Computed values

[SevenNet-0+D3(BJ) (machine-learned potential)] C8H26Al2N4 (P-1): V/N = 8.4 Å^3/atom
[PBEsol] Si5NbAl2C4 (P3m1): V/N = 11.2 Å^3/atom
[PBEsol] VMoFe2As4 (Pm): V/N = 14.5 Å^3/atom
[PET-OMAD-S (machine-learned potential)] delta-AuSn (P63/mmc): V/N = 22.5 Å^3/atom; vs expt.: volume = 22.35 Å³/atom (diffraction)
[PBEsol] MgSiB4 (Cmmm): V/N = 8.9 Å^3/atom
[r²SCAN] VGe2 (P6_222): V/N = 14.4 Å^3/atom
[rVV10] ordered Hf0.25Zr0.75Se3 (Cm), +3% uniaxial deformation along [010]: V/N = 25.1 Å^3/atom
[PET-OMAD-S (machine-learned potential)] Mg3N2 (P6_3/mmc): V/N = 12.6 Å^3/atom
[PET-MAD-S 1.6 (machine-learned potential)] In5GaAl2N4As4 (Pm): V/N = 19.5 Å^3/atom
[PET-OMat-S (machine-learned potential)] CuTaNbSb3 (I2_12_12_1): V/N = 20.1 Å^3/atom
[r²SCAN] GaAl4P2As3 (R3m): V/N = 21.9 Å^3/atom
[EAM (force field)] Pd3Al (Pm-3m): V/N = 15.2 Å^3/atom
[PBEsol] CoNi2Pt3Al6 (Pm): V/N = 13.0 Å^3/atom
[r²SCAN] Sr2CaMgCl8 (Cmmm): V/N = 29.1 Å^3/atom
[r²SCAN] In2Al6Sb5As3 (P3m1), under biaxial strain of -0.5% in the (0001) plane: V/N = 28.1 Å^3/atom
[r²SCAN] Hf3Zr3VBi2 (P-62m): V/N = 22.4 Å^3/atom
[rev-vdW-DF2] Al2BN2Sb (P3m1): V/N = 13.4 Å^3/atom
[MS-PBEl] SnTi3C2Se2 (P3m1): V/N = 15.6 Å^3/atom
[r²SCAN] zircon-type YbAsO4, -1.5% uniaxial deformation along [001]: V/N = 12.5 Å^3/atom; vs expt.: unstrained YbAsO4 (I41/amd): volume = 12.64 Å³/atom (293 K, diffraction)
[PBEsol] Ni4Au3 (I4/mmm): V/N = 13.3 Å^3/atom
[r²SCAN] Ga7P3As4 (R3m): V/N = 21.7 Å^3/atom
[PBEsol] La2HfScGa4 (P4/mmm): V/N = 21.4 Å^3/atom
[r²SCAN-L] TiCr2 (Fd-3m): V/N = 13.2 Å^3/atom; vs expt.: TiCr2 (P63/mmc): volume = 14.05 Å³/atom (diffraction)
[rev-vdW-DF2] Cu2MoSe4 (C2) (remark: doubtful: it relaxed to a cell whose proportions differ from the given one's by over 8%): V/N = 22.7 Å^3/atom
[PBEsol] CuGe2As3 (Imm2): V/N = 21.9 Å^3/atom
[HSE06] CuPtNi2Al2 (Amm2), -0.8% uniaxial deformation along [001]: V/N = 12.5 Å^3/atom
[rVV10] HfTiSn2Se8 (P-1): V/N = 26.2 Å^3/atom
[Stillinger-Weber (force field)] Zn3HgS2Se2 (R3m): V/N = 22.7 Å^3/atom
[r²SCAN] MgCdS2 (P4/mmm), at 6 GPa: V/N = 18.0 Å^3/atom
[AM05] SrMnO3 (R-3c) (remark: not the ground state): V/N = 10.9 Å^3/atom; vs expt.: SrMnO3 (P63/mmc): volume = 11.64 Å³/atom (diffraction)
[EAM (force field)] Pd3PtNi6 (Cm), Cm site ordering, fraction of unlike pairs = 41%: V/N = 12.5 Å^3/atom
[r²SCAN+D3(BJ)] CaGeH6 (R-3): V/N = 9.8 Å^3/atom